DFT results

Crystal, Symmetry, System, Theory, Result, measured
Cs₂KVBr₆, "Fm3̄m, No. 225", ferromagnetically ordered, DFT-LDA, net spin moment 0.20 μ_B/atom, -
Sn₃Si₅, "Pmm2, No. 25", -, r2SCAN meta-GGA, volume per atom 25.1 Å³ per atom, -
AuCu3-type NpGa₃, -, -, r2SCAN meta-GGA, volume per atom 19.0 Å³ per atom, -
Pt3TeS3Se2, P3m1, "-3% biaxial strain in the (0001) plane, other dimensions held", r2SCAN+rVV10, density of electronic states g(E) within roughly 0.2 eV on either side of the Fermi level 0.160 states/eV per atom, -
Y₂AsSb, "P3m1, No. 156", -, DFT (PBEsol), density of electronic states g(E) within roughly 0.4 eV on either side of the Fermi level 0.221 states/eV per atom; energy relative to the ordered P63/mmc structure 35.16 meV/atom, -
VTiTaGe₃, "Imm2, No. 44", pressurized to 5 GPa, DFT (PBEsol), volume per atom 16.1 Å³ per atom, -
MnBO₃, "R3̄c, No. 167", -, PBEsol+SOC, net spin moment 0.80 μ_B/atom, -
CaSnBi₂O₈, "Cmmm, No. 65", -, DFT (PBEsol), Voigt–Reuss–Hill shear modulus 59.76 GPa; E_Hill 156.1 GPa; Poisson's ratio (Hill) 0.306; longitudinal wave speed c_L in a polycrystal 5.479 km s⁻¹; polycrystalline shear wave velocity 2.895 km s⁻¹; Θ_D (elastic) 402.9 K, -
PoSbBr, "P3m1, No. 156", -, HSE06+D3(BJ), volume per atom 31.6 Å³ per atom, -
HfMo₂N₂, "Immm, No. 71", -, PET-OMAD-S (machine-learned potential), Voigt–Reuss–Hill shear modulus 90.21 GPa; E_Hill 244.5 GPa; Poisson's ratio (Hill) 0.355; longitudinal wave speed c_L in a polycrystal 5.966 km s⁻¹; polycrystalline shear wave velocity 2.828 km s⁻¹; Θ_D (elastic) 416.9 K, -
Fe₂WCSn, "P4/mmm, No. 123", biaxially strained by +2% in the (001) plane, DFT (PBEsol), density of electronic states g(E) within roughly 0.2 eV on either side of the Fermi level 0.641 states/eV per atom; spin polarisation of the electronic states near the Fermi level -46.33 %; largest local spin magnetic moment μ_spin 1.882 Bohr magnetons; orbital moment m_orb of the most strongly magnetic element 0.081 Bohr magnetons; elastic strain energy 14.25 meV/atom; mean in-plane stress σ_∥ (positive = tensile) 8.790 GPa, -
La₂Cu₂O₅, "Pbam, No. 55", biaxially strained by -2.4% in the (001) plane, BEEF-vdW, density of electronic states g(E) within roughly 0.4 eV on either side of the Fermi level 0.244 states/eV per atom, -
RbMnC₃N₃, "Fm3̄m, No. 225", at the lattice parameters of CsMnC₃N₃, DFT-LDA, net spin moment 0.12 μ_B/atom, -
CoPt₂Ni₈, "C2/m, No. 12", biaxially strained by +0.5% in the (010) plane, PET-OMat-S (machine-learned potential), volume per atom 11.8 Å³ per atom, -
O1-nickel dioxide, -, -, r2SCAN+D3(BJ), calculated band gap 1.20 eV, -
Co3Ni4Pd, P2/m, -, HSE06 hybrid DFT, density of electronic states g(E) within roughly 0.2 eV on either side of the Fermi level 0.245 states/eV per atom; spin polarisation of the electronic states near the Fermi level -7.62 %; largest local spin magnetic moment μ_spin 2.184 Bohr magnetons, -
Si, P43212, -, DFT (PBEsol), volume per atom 17.9 Å³ per atom, "Si (Fd-3m): volume 20.02 Å³/atom (298 K, diffraction)"
Li₂TeI₆, "R3̄, No. 148", -, LDA (VWN), electron band mass 1.01 m_0, -
NbV₂C₂, "R3̄m, No. 166", -, DFT (PBEsol), density of electronic states g(E) within roughly 0.2 eV on either side of the Fermi level 0.523 states/eV per atom, -
CrHfCN, "P2₁/c, No. 14", -, MACE-MPA-0 (machine-learned potential), E_form -0.78 eV per atom, -
Ta₅VCoSb, "Pmm2, No. 25", -, DFT (PBEsol), lowest optical-branch frequency at the BZ center (negative for an imaginary mode) 61.19 cm-1, -
La₂Se₂HF, "P6̄m2, No. 187", -, BLYP, B_0 66 GPa, -
Cs₂TlRhF₆, "Fm3̄m, No. 225", -, LDA+U, calculated band gap 1.88 eV, -
Au4NiGa, Cmmm, -, MACE-MPA-0 (machine-learned potential), E_form -0.07 eV per atom, -